* Ga₂ScInO₆ (R3, No. 146), -2% (0001) biaxial strain: rev-vdW-DF2 computed E_gap 3.1 eV
* Ga₄TeSe₃ (P3m1, No. 156), -0.75% [1-100] uniaxial strain: HSE06@PBE computed E_gap 1.1 eV
* OsSnSe (Pmn2₁, No. 31), using the OsSnS cell parameters: GW (G0W0@PBE) computed E_gap 0.9 eV
* WO3 (Pm-3m): HSE06@PBE computed E_gap 2.2 eV; vs experimental value: WO3 (P21/c): band gap 2.8 eV (n-type)
* In₃P₂Sb (F222, No. 22): PBE+D3(BJ) computed E_gap 0.0 eV
* alpha-NaOH (Cmcm): GW (G0W0@PBE) computed E_gap 5.6 eV
* PdPtNi₆ (Pmm2, No. 25), magnetic ordering: ferromagnetic: DFT-r2SCAN computed E_gap 0.0 eV
* PbCdSeTe (R3m, No. 160), under 1.5 GPa: DFT (LDA) computed E_gap 0.0 eV
* MnCr₂O₄ (I4₁md, No. 109): DFT-r2SCAN computed E_gap 2.1 eV; vs experimental value: MnCr2O4 (Fd-3m): band gap 2.5 eV (single crystal, 10 K, optical conductivity onset from reflectivity)
* MgMnF₄ (Cmmm, No. 65), +2% [010] uniaxial strain: DFT-HSE06 computed E_gap 5.1 eV
* MoAsBr (R3m): PBEsol0 computed E_gap 1.6 eV
* Bi2WTe6 (R-3), at 1.5 GPa: RPBE computed E_gap 0.0 eV
* ScGe₂TaO₆ (Fm-3m, No. 225), under 4.5 GPa: DFT-PBEsol computed E_gap 1.7 eV
* Ba₂Hf₂Se₃Te₃ (P-6m2, No. 187), under 2 GPa: MS2 computed E_gap 0.0 eV
* YNbO₄ (P-4m2, No. 115): DFT-r2SCAN computed E_gap 2.0 eV; vs experimental value: YNbO4 (monoclinic fergusonite, C2/c): band gap 4.55 eV (powder, UV-vis diffuse reflectance)
* brannerite-type ZnV₂O₆, -3.6% [010] uniaxial strain, lateral dimensions fixed: DFT-r2SCAN computed E_gap 2.5 eV; vs experimental value: unstrained ZnV2O6 (C2/m): band gap 2.09 eV (powder, diffuse reflectance)